## ZrVGe2 (space group P4/mmm)
SevenNet-l3i5 (machine-learned potential) results
remark: without LO-TO splitting
maximum zone-center phonon frequency (no LO-TO splitting): 290 cm⁻¹

## SbAl3As4 (space group P-43m)
DFT-PBEsol results
remark: without LO-TO splitting
maximum zone-center phonon frequency (no LO-TO splitting): 332 cm⁻¹

## anti-CdCl2-type Cs2O, pressurized to 3 GPa
DFT-PBEsol results
remark: without LO-TO splitting
maximum zone-center phonon frequency (no LO-TO splitting): 303 cm⁻¹

## HgZnTe2 (space group R3m)
DFT-PBEsol results
remark: without LO-TO splitting
maximum zone-center phonon frequency (no LO-TO splitting): 174 cm⁻¹

## NiSi2 (space group Fm-3m)
PET-OMAD-S (machine-learned potential) results
remark: without LO-TO splitting
maximum zone-center phonon frequency (no LO-TO splitting): 316 cm⁻¹

## B1 KBr, pressurized to 3 GPa
DFT-PBEsol results
remark: without LO-TO splitting
maximum zone-center phonon frequency (no LO-TO splitting): 152 cm⁻¹
observed: KBr (Fm-3m): highest zone-centre phonon = 115 cm⁻¹ (film, far-infrared transmission)

## ZnSiN2 (space group R3m)
vdW-DF results
remark: without LO-TO splitting
maximum zone-center phonon frequency (no LO-TO splitting): 968 cm⁻¹

## InGaN2 (space group P-4m2)
DFT-PBEsol results
remark: without LO-TO splitting
maximum zone-center phonon frequency (no LO-TO splitting): 611 cm⁻¹

## W2VN3 (space group P-6m2)
DFT (r2SCAN) results
remark: without LO-TO splitting
maximum zone-center phonon frequency (no LO-TO splitting): 565 cm⁻¹

## zinc blende GaP, -2% biaxial strain parallel to (111)
DFT-PBEsol results
remark: without LO-TO splitting
maximum zone-center phonon frequency (no LO-TO splitting): 373 cm⁻¹
observed: unstrained GaP (F-43m): highest zone-centre phonon = 364.8 cm⁻¹ (far-infrared ellipsometry)

## IrHg2 (space group P4/mmm)
DFT (LDA) results
remark: without LO-TO splitting
maximum zone-center phonon frequency (no LO-TO splitting): 195 cm⁻¹

## NbTiCN (space group P3m1)
PET-OMat-S (machine-learned potential) results
remark: without LO-TO splitting
maximum zone-center phonon frequency (no LO-TO splitting): 596 cm⁻¹

## WMo2Pt (space group P4/mmm)
DFT (r2SCAN) results
remark: without LO-TO splitting
maximum zone-center phonon frequency (no LO-TO splitting): 233 cm⁻¹

## c-BN, (001) biaxial strain, ε∥ = -4.5%, ε⊥ = 0
PBE+D3(BJ) results
remark: without LO-TO splitting
maximum zone-center phonon frequency (no LO-TO splitting): 1170 cm⁻¹
observed: unstrained BN (zinc blende (cubic), F-43m): highest zone-centre phonon = 1056 cm⁻¹ (Raman scattering)

## zinc-blende SiGe (space group F-43m), -2.4% biaxial strain in the (001) plane
GFN1-xTB (tight binding) results
remark: without LO-TO splitting
maximum zone-center phonon frequency (no LO-TO splitting): 350 cm⁻¹
observed: Si0.5Ge0.5 (diamond-type random alloy, Fd-3m): highest zone-centre phonon = 490 cm⁻¹ (film, 300 K, Raman scattering)

## ScInAlN3 (space group P3m1), +2% [0001] uniaxial strain
PET-OMat-S (machine-learned potential) results
remark: without LO-TO splitting
maximum zone-center phonon frequency (no LO-TO splitting): 632 cm⁻¹